Simulation summary

Al6Sn5 [R-3c] was studied in r2SCAN, where its average volume per atom equals 25 Å³ per atom.

Within r2SCAN, V3Al2C2N3 [R3m] is found to have an average volume per atom of 9 Å³ per atom.

Hf7In [Cmmm] (under 3 GPa) was studied in GAM, where its average volume per atom equals 22 Å³ per atom.

Within LDA, Rb2InBiBr6 [Fm-3m] is found to have an average volume per atom of 37 Å³ per atom.

CaAu4Ag2 [I4/mmm] was studied in PET-OMAD-S (machine-learned potential), where its average volume per atom equals 19 Å³ per atom.

Au4CuBi4 [I-42m] (under 4 GPa) was studied in PBEsol, where its average volume per atom equals 23 Å³ per atom.

ZnHg2S2Se [C2] was studied in PBEsol, where its average volume per atom equals 22 Å³ per atom.

Within r2SCAN, SrAuP [P-6m2] is found to have an average volume per atom of 23 Å³ per atom.

ZrTi3Si3Ge [Pm] was studied in SG4, where its average volume per atom equals 16 Å³ per atom.

ZnAs2F12 [P-1] (under 6 GPa) was studied in rev-vdW-DF2, where its average volume per atom equals 11 Å³ per atom.

Within PBEsol, NaInAs [C2/m] (-0.5% (001) biaxial strain) is found to have an average volume per atom of 25 Å³ per atom.

NaFeP [P4/nmm] (under 1.5 GPa) was studied in PBEsol, where its average volume per atom equals 15 Å³ per atom.

YCuSi [P4/nmm] was studied in r2SCAN, where its average volume per atom equals 18 Å³ per atom. When YCuSi (P63/mmc) is measured, the volume is 18.49 Å³/atom (diffraction).

Within r2SCAN, Ca2CoAu3 [C2/m] is found to have an average volume per atom of 20 Å³ per atom.

NiAs-type barium oxide (-3% (10-10) biaxial strain) was studied in PBEsol, where its average volume per atom equals 20 Å³ per atom.

Within rev-vdW-DF2, Zr2SnTiTe8 [C2/m] is found to have an average volume per atom of 31 Å³ per atom.